rev-vdW-DF2 predicts that W3MoSe8 in Pmm2 (+1.5% biaxial strain in the (010) plane) has a maximum first-shell bond length around selenium of 2.556 Å and a perpendicular strain ε_⊥ along the (010) normal of -0.686 %.

PET-OMat-S (machine-learned potential) gives antifluorite Li2Te in Fm-3m (at 2 GPa) an atomic volume of 21.4 Å3/atom. Experiment gives Li2Te (Fm-3m) at ambient pressure a volume of 22.93 Å³/atom (diffraction).

PBE+D3 predicts that Ag6AsPO8 in P23 (under an applied pressure of 16 GPa) (remark: doubtful) has a density of electronic states g(E) within roughly 0.4 eV on either side of the Fermi level of 0.068 states/eV per atom.

GFN1-xTB (tight binding) predicts that a nanosheet of ordered W0.5Mo0.5S2 (under an in-plane biaxial strain of -0.5%) has a theoretical band-gap energy of 1.76 eV.

revTPSS gives FeCo3 in Cmmm a density of electronic states g(E) within roughly 0.2 eV on either side of the Fermi level of 0.879 states/eV per atom, a Fermi velocity averaged over the Fermi surface of 3.357 10⁵ m/s, a spin polarisation of the electronic states near the Fermi level of -65.21 % and a maximum local spin moment of 2.502 μ_B.

AM05 gives CoAgCaAs2 in I-4m2 ((001) in-plane biaxial strain of -1.5%, no out-of-plane cell relaxation) a density of electronic states g(E) within roughly 0.4 eV on either side of the Fermi level of 0.715 states/eV per atom and a maximum local spin moment of 1.052 μ_B.

PBEsol gives Ag6MnO4 in P63mc a formation enthalpy of -0.28 eV atom⁻¹.

LDA predicts that TiIn2MnO6 in P-6m2 (remark: doubtful: the average over energy may be far from the value at the Fermi level itself, and can even change the other way) has a density of electronic states g(E) within roughly 0.2 eV on either side of the Fermi level of 0.343 states/eV per atom and a spin polarisation of the electronic states near the Fermi level of -16.46 %.